DFT results

KZr2Se3S [Cmcm, orthorhombic] | r2SCAN+rVV10 | elastic shear modulus 20 GPa | Young's modulus E 50 GPa
MoO3 [P4/nmm, tetragonal] | r²SCAN | volume 14.2 Å^3/atom [observed: MoO3 (Pnma): volume = 12.69 Å³/atom (diffraction)]
α-ZrSi [Pnma] | r2SCAN, at 300 K with vibrations | mean atomic volume at room temperature (r²SCAN, lattice vibrations included) 17.82 Å^3/atom [observed: volume = 17.41 Å³/atom (diffraction)]
delta′-SrSiO3 [P2_1/c, monoclinic] | DD-RSH-CAM with spin-orbit coupling | theoretical excess of the smallest direct bandgap over the fundamental bandgap at the DD-RSH-CAM level 0.02 eV
TiAs2O7 [P2_1/c, monoclinic] | r²SCAN | crystal density 3.68 g/cm3 | energy above the convex hull of competing phases -47 meV/atom | atomization energy per atom 4.92 eV atom⁻¹
enargite-type Cu3PSe4(010) slab | r²SCAN | surface formation energy 0.23 J/m^2
La3SbTe3 [R3c, rhombohedral] | PBEsol | bulk modulus B 59 GPa
LuSbBr3 [P-3, trigonal] | r2SCAN+rVV10 | E_form -1.63 eV atom⁻¹
Be11SnSe12 [P-31m, trigonal] | HSE06 | E_form -0.31 eV atom⁻¹
Sr2Ca3Cr2O7 [Immm], (103) surface | r²SCAN | surface formation energy 1.24 J/m^2
Tl3VO4(12-30) slab [P6_3, hexagonal] | r2SCAN+rVV10 | surface formation energy 0.29 J/m^2
Sc2Hf3Ir3Cu2Sn2Sb3 [Imm2, orthorhombic] | r²SCAN | E_form -0.85 eV atom⁻¹
vaterite-type YBO3 [C2/c, monoclinic], H interstitial (H_i) | r²SCAN | interstitial hydrogen binding energy -2.37 eV | volume occupied by a single inserted H atom 1.2 Å³ | difference in total cell magnetic moment (with minus without one interstitial H atom) 1 μB
Li2IrO3 [C2/c, monoclinic] | r²SCAN | bulk modulus B 138 GPa [observed: Li2IrO3 (C2/m): bulk modulus = 106 GPa (single crystal, synchrotron single-crystal XRD to 3.8 GPa)]
Ti6Al2C5 [R-3m, rhombohedral] | r²SCAN | crystal density 4.30 g/cm3 | energy above the convex hull of competing phases 41 meV/atom | atomization energy per atom 6.48 eV atom⁻¹ | DOS at the Fermi level 0.28 per eV per atom
CrSi2 [I4/mmm, tetragonal] | LDA | bulk modulus B 219 GPa [observed: CrSi2 (P6222): bulk modulus = 172 GPa (single crystal)]